Q: What does SevenNet-0 (machine-learned potential) give for KBiTe<sub>2</sub> (R-3m) (at the lattice parameters of TlBiTe<sub>2</sub>)?
A: The G<sub>VRH</sub> is 11.57 GPa, the Hill Young's modulus E<sub>H</sub> is 30.60 GPa, the stiffness matrix element C11 is 48.50 GPa, the stiffness matrix element C12 is 19.22 GPa, the stiffness matrix element C13 is 22.85 GPa and the stiffness matrix element C33 is 34.34 GPa.

In the lab, InSe (R3m) shows a formation enthalpy of -118 kJ/mol (powder, 298 K, standard enthalpy from Barin's thermochemical tables).
Task: estimate the PET-MAD-S 1.6 (machine-learned potential) result for InSe (P6<sub>3</sub>/mmc).
Answer: formation energy -0.48 eV atom⁻¹

Task: estimate the PET-MAD-S 1.6+D3(BJ) (machine-learned potential) result for InAgK2Cl6 (Fm-3m).
Answer: mean atomic volume 27.3 A^3/atom

Q: What does GGA-PBE give for Al2AsP (P3m1) (+1.5% biaxial strain in the (10-10) plane) (remark: without LO-TO splitting)?
A: The maximum zone-center phonon frequency (no LO-TO splitting) is 394 cm^-1.